r2SCAN run on hexagonal perovskite Ba5Ta4O15, As_O center (site 3 of 3), substituted fraction x = 1/15 (remark: doubtful) finished: cell spin magnetic moment = 0.125 μB, largest atomic spin magnetic moment = 0.059 μB
HSE06 run on Nb5Ru (space group C2/m, #12), Ta_Nb center (site 1 of 3), substituted fraction x = 1/20 (remark: doubtful: it includes the strain energy of another functional's geometry) finished: substitution energy = -0.13 eV
r2SCAN+D3(BJ) run on Ta2AgF12 (space group P-1, #2) finished: average DOS within approximately ±0.4 eV of the Fermi level = 0.195 states/eV per atom
HSE06 run on Nb4AlC2P(11-20) surface (space group P-6m2, #187), 7.9-Å-thick slab (remark: doubtful: it includes the strain energy of another functional's geometry) finished: surface energy γ = 2.75 J m⁻²
LDA run on Ca6TiO8 (space group Fm-3m) (remark: doubtful: it includes the strain energy of another functional's geometry) finished: enthalpy of formation = -3.36 eV/atom
PBEsol run on BaCuCrAs2(1 0 0) surface (space group I-4m2, #119), 6.1-Å-thick slab finished: mean nearest-neighbour (NN) spacing = 2.544 Å, film thickness (nucleus to nucleus) = 4.224 Å, minimum atomic pair distance r_min = 2.307 Å
optB88-vdW run on 2H-WTe2 (space group P63/mmc), Mn substituting for W, 1 in 8 finished: cell spin magnetic moment = 1 μB, largest atomic spin magnetic moment = 2.522 μB
PBEsol run on KMgAgSe2 (space group P2/c, #13) (remark: doubtful) finished: longitudinal sound velocity vl (polycrystalline) = 2.492 km/s, S-wave velocity of the polycrystalline material = 1.105 km/s, Debye temperature from elastic constants = 124.1 K
MACE-MPA-0 (machine-learned potential) run on MgTaRh2 (space group P4/mmm, #123) (remark: without LO-TO splitting) finished: highest-frequency Γ mode without LO–TO splitting = 239 cm⁻¹
optB88-vdW run on CuMn5S8 (space group I-4m2, #119), Al_Mn center (4-fold site), substituted fraction x = 1/10 (remark: doubtful: it includes the strain energy of another functional's geometry) finished: substitution energy = -1.09 eV
HSE06 run on TlSnBr3 (space group Cmcm, #63) finished: computed largest Eg near the Fermi energy = 2.365 eV, computed HOMO-LUMO energy gap ΔEHL = 2.365 eV
r2SCAN run on Zr6AuAg(1 0 0) surface (space group I4/mmm, #139), 4.5-Å-thick slab finished: surface energy γ = 1.57 J m⁻²
r2SCAN run on CoNi4 (space group I4/m, #87) finished: length of lattice vector a = 5.495 Å, c lattice constant = 3.493 Å, density = 9.248 g/cc, mean nearest-neighbour (NN) spacing = 2.445 Å, minimum atomic pair distance r_min = 2.444 Å
HSE06 run on α-CuGaO2, Be_Cu center, 25% Be doping finished: computed largest Eg near the Fermi energy = 2.038 eV, computed HOMO-LUMO energy gap ΔEHL = 0.000 eV [experimental value: undoped CuGaO2 (R-3m): band gap = 2.55 eV (powder, optical absorption)]
r2SCAN+rVV10 run on Hf2CoNi6 (space group C2/m), (001) surface, 5.9 Å film (remark: doubtful: it includes the strain energy of another functional's geometry) finished: surface energy γ = 2.70 J m⁻²
PBEsol run on ordered HgS0.5Te0.5 (space group I-42d, #122) finished: V/N = 29.6 A^3/atom
PBEsol run on HfPd4In3 (space group I4/mmm, #139) finished: average DOS within approximately ±0.2 eV of the Fermi level = 0.265 states/eV per atom, Voigt–Reuss–Hill shear modulus = 46.33 GPa, Young's modulus (Voigt–Reuss–Hill average) = 125.8 GPa, elastic stiffness c11 = 232.3 GPa, elastic stiffness c12 = 80.91 GPa, elastic stiffness c13 = 130.0 GPa
HISS run on tetragonal Sr2CoWO6(1 0 0) surface, 8.3-Å-thick slab (remark: not the ground state) finished: total magnetic moment per atom = 0.30 Bohr magnetons per atom
HSE06 run on AuSbS2(0 1 0) surface (space group P-1, #2), 11.6-Å-thick slab finished: computed lowest direct bandgap = 1.638 eV
SCAN run on Mg2Zr3O8 (space group C2/m, #12), Sb_Zr center (site 2 of 2), substituted fraction x = 1/6 finished: computed largest Eg near the Fermi energy = 2.365 eV, computed HOMO-LUMO energy gap ΔEHL = 0.000 eV
HISS run on NaLa2RuO6 (space group P21/c) (remark: not the ground state) finished: computed largest Eg near the Fermi energy = 3.437 eV, computed HOMO-LUMO energy gap ΔEHL = 3.437 eV, largest atomic spin magnetic moment = 1.934 μB [experimental value: ordered moment = 1.87 μB (for Ru, at 4 K, by neutron diffraction, on a powder)]
HISS run on RbSb2(1 1 0) surface (space group C2/m, #12), 4.0-Å-thick slab (remark: doubtful: the k-mesh, or the interpolation on it, may be too coarse) finished: electron affinity χ = 3.35 eV
HSE06 run on TiNb2Mo6 (space group P-1, #2) finished: computed band gap Eg = 0.00 eV
vdW-DF2 run on Ba5Sr4Ca4 (space group P-1, #2), La_Sr center, substituted fraction x = 1/8 (remark: doubtful: it includes the strain energy of another functional's geometry) finished: substitution energy = 0.19 eV
r2SCAN run on Mg5NbO6 (space group C2/m, #12) finished: Mg–neighbour distance averaged over the 6 closest atoms = 2.118 Å
r2SCAN run on ordered PbS0.2Se0.6Te0.2(1 0 0) surface (space group I4mm, #107), 4.3-Å-thick slab finished: electron affinity χ = 3.19 eV
r2SCAN+D4 run on RbLiTeCl6 (space group P312, #149), Rb_i^{0} center, supercell of 27 atoms finished: computed largest Eg near the Fermi energy = 2.604 eV, computed HOMO-LUMO energy gap ΔEHL = 0.000 eV
r2SCAN+rVV10 run on hexagonal InN, Mn_In center, substituted fraction x = 1/18 finished: substitution energy = 0.26 eV
MGGAC run on Mg5Y, (101) film, about 13 Å thick ({301} on the underlying tetragonal axes), with Ca for the outermost Mg finished: E_vac − EF = 2.97 eV
r2SCAN run on TaNb4Si3 (space group C2/c) finished: length of lattice vector a = 11.24 Å, unit cell dimension b = 10.02 Å, c lattice constant = 5.092 Å
PET-MAD-S 1.6 (machine-learned potential) run on Nb5Mo4Ru (space group P4/mmm, #123) finished: enthalpy of formation = -0.16 eV/atom
r2SCAN run on Au8Al (space group C2/m), (100) surface, 17.6 Å film finished: E_vac − EF = 4.83 eV